Calculated properties

Within PET-OMat-S (machine-learned potential), trigonal SrCaNCl in P-3m1, #164 is found to have a lowest optical-branch frequency at the BZ center (negative for an imaginary mode) of 51.92 1/cm. Within GGA-PBEsol, rhombohedral YSc2In2N5 in R-3m, #166 (-1.5% equibiaxial strain in (0001)) is found to have a calculated VBM–CBM gap of 1.14 eV. Within r2SCAN+D3(BJ), tetragonal LaY3O4Br2I2 in I4mm, #107 is found to have a volume of 22.5 Å³ per atom. tetragonal NaAuS2 in P4/mbm, #127 was studied in PET-MAD-S 1.6+D3(BJ) (machine-learned potential) (remark: without LO-TO splitting), where its ω_max(Γ) equals 350 1/cm. Within DFT-LDA, AlBNP in P3m1 (-3% uniaxial strain along [1-100], other dimensions held) is found to have a calculated E_g^dir of 1.242 eV. rhombohedral TiVMo2O6 in R3, #146 (+3.6% equibiaxial strain in (0001)) was studied in GGA-PBEsol (remark: doubtful: it relaxed to a cell whose proportions differ from the given one's by over 8%), where its mean density of states in a window of roughly ±0.2 eV centred on E_F equals 0.485 states/eV per atom, its spin polarization around the Fermi energy equals -44.33 %, its largest single-site spin moment (m_max) equals 1.183 μB, its total energy per atom referenced to zero strain equals 16.88 meV per atom and its average in-plane stress (tensile positive) equals 6.942 GPa. Within GGA-PBEsol, TaMo2SiC4 in P3m1 is found to have a formation energy of 0.13 eV atom⁻¹. Within HSE, trigonal SnGe4C in P3m1, #156 is found to have a calculated VBM–CBM gap of 0.00 eV. Within PET-OMat-S (machine-learned potential), orthorhombic RbNbSe3 in Cmc21, #36 is found to have a volume of 30.9 Å³ per atom. hexagonal dihafnium selenide in P63/mmc, #194 was studied in CHGNet 0.3.0 (machine-learned potential) (remark: without LO-TO splitting), where its ω_max(Γ) equals 201 1/cm. BaSrCa3O5 in Cm was studied in r²SCAN, where its CBM effective mass equals 0.56 m0. triclinic AlPS3Se in P1, #1 (+1.6% equibiaxial strain in (001), other strain components zero) was studied in PET-OMat-S+D3(BJ) (machine-learned potential), where its total energy per atom referenced to zero strain equals 1.719 meV per atom and its average in-plane stress (tensile positive) equals 0.745 GPa. Within GFN1-xTB (tight binding), 1T-platinum disulfide (remark: doubtful: it relaxed to a cell whose proportions differ from the given one's by over 8%) is found to have a volume of 16.1 Å³ per atom. Experimentally, it has a volume of 18.26 Å³/atom (diffraction). Within GGA-PBEsol, cubic Y3GaN in Pm-3m, #221 is found to have an incompressibility of 96 GPa. rhombohedral TaZrC2 in R3m, #160 was studied in SevenNet-0 (machine-learned potential), where its formation energy equals -0.60 eV atom⁻¹. Within HSE, In3GaAl2Sb6 in P3m1 is found to have a calculated E_g^dir of 0.427 eV. tetragonal copper(I) tetrachloroaluminate in I-4, #82 was studied in RPA@r2SCAN (remark: doubtful: it includes the strain energy of another functional's geometry), where its formation energy equals -1.43 eV atom⁻¹. hexagonal CaAgSb in P63mc, #186 was studied in r²SCAN, where its Debye temperature from elastic wave velocities equals 258.8 K. Within r²SCAN, monoclinic Sr2CaPbTe4 in P2/m, #10 is found to have a unit-cell edge length a of 8.066 Å, a unit-cell parameter b of 4.659 Å, a cell length c of 8.087 Å, a mass density of 5.405 g/cm3, a mean NN distance of 3.267 Å and a lattice angle β of the conventional cell of 109.4 degrees. Within HSE, trigonal GaB3N3As in P3m1, #156 is found to have a lowest optical-branch frequency at the BZ center (negative for an imaginary mode) of 114.9 1/cm. Within PET-OMat-S (machine-learned potential), monoclinic MgSc2In in C2/m, #12 is found to have a volume of 22.6 Å³ per atom. Within PET-OMAD-S (machine-learned potential), Ti3MoN4 in P-6m2 is found to have a volume of 9.5 Å³ per atom. triclinic BiSbP2S2 in P1, #1 was studied in HSE06+D3(BJ) (remark: doubtful: it includes the strain energy of another functional's geometry), where its SbPS–BiPS mixing energy (P1 endmembers as reference) equals 6.407 meV per atom. Within PET-OMat-S (machine-learned potential), rhombohedral BaSrPdAl in R3m, #160 is found to have a formation energy of -0.46 eV atom⁻¹. Within r²SCAN, trigonal SnGeSi in P3m1, #156 (+2% equibiaxial strain in (0001), other strain components zero) is found to have a lowest optical-branch frequency at the BZ center (negative for an imaginary mode) of 49.10 1/cm. trigonal Zn2Hg2SeTe3 in P3m1, #156 (-1.6% equibiaxial strain in (10-10)) was studied in PET-MAD-S 1.6 (machine-learned potential), where its total energy per atom referenced to zero strain equals 3.639 meV per atom and its average in-plane stress (tensile positive) equals -1.230 GPa. trigonal barium nitride hydride in P-3m1, #164 was studied in GGA-PBEsol, where its volume equals 21.9 Å³ per atom. In experiments on Ba2NH (R-3m), the volume is 23.97 Å³/atom (293 K, diffraction). Within r²SCAN, monoclinic PbCdSn2Se4 in P2/m, #10 (+0.8% equibiaxial strain in (001)) is found to have a unit-cell edge length a of 7.363 Å, a unit-cell parameter b of 4.268 Å, a cell length c of 7.297 Å, a mass density of 6.717 g/cm3, a mean NN distance of 2.966 Å and a shortest bond length from Cd to its first coordination sphere of 2.932 Å. Ta4CP2N in P-3m1 was studied in HSE12, where its mean density of states in a window of roughly ±0.2 eV centred on E_F equals 0.330 states/eV per atom. Zn2STe in P-4m2 (+1.6% uniaxial strain along [001]) was studied in r²SCAN, where its calculated E_g^dir equals 1.385 eV. Within r²SCAN, rhombohedral ordered InAs0.4Sb0.6 in R3m, #160 (+0.75% equibiaxial strain in (11-20)) is found to have a lowest optical-branch frequency at the BZ center (negative for an imaginary mode) of 27.04 1/cm. Within r²SCAN, Sr2ZnN2 in C2/m is found to have a mean Sr-site bond distance (CN = 4) of 2.605 Å.